We ran r²SCAN+D3(BJ) on AlInN<sub>2</sub> (Cm) (-0.75% biaxial strain in the (001) plane) and found that its average electronic part of the relative permittivity is 5.540 and its mean long-wavelength refractive index is 2.354.

When rutile GeO<sub>2</sub> (P4<sub>2</sub>/mnm) is calculated with DFT (PBE) (remark: doubtful), the average electronic part of the relative permittivity is 4.563 and the mean long-wavelength refractive index is 2.136. As measured, it has an electronic permittivity of 4.4 (along c) and a refractive index of 2.05 (tetragonal, rutile).

We ran DFT (PBE) on CaMg<sub>2</sub>Sb<sub>2</sub> (P-3m1) (+2.4% uniaxial strain along [1-100], other dimensions held) (remark: doubtful) and found that its average electronic part of the relative permittivity is 10.76 and its mean long-wavelength refractive index is 3.280.

We ran DFT (PBE) on gamma-Si3N4 (Fd-3m) and found that its average electronic part of the relative permittivity is 5.244. When Si3N4 (phase not stated) is measured, the electronic permittivity is 4.

We ran DFT (PBE) on vacancy-ordered double perovskite Rb2SnBr6 (Fm-3m) (+1% biaxial strain in the (110) plane) and found that its average electronic part of the relative permittivity is 3.223 and its mean long-wavelength refractive index is 1.795.

When Pb<sub>3</sub>SSe<sub>2</sub> (Immm) (+2.4% biaxial strain in the (001) plane, other dimensions held) is calculated with DFT (PBE) (remark: doubtful), the average electronic part of the relative permittivity is 17.14 and the mean long-wavelength refractive index is 4.141.

We ran DFT (PBEsol) on PbFCl-type LaSF (remark: doubtful) and found that its average electronic part of the relative permittivity is 5.822.

We ran r²SCAN+D4 on La<sub>2</sub>Cl<sub>3</sub>I<sub>3</sub> (Amm2) and found that its average electronic part of the relative permittivity is 4.683.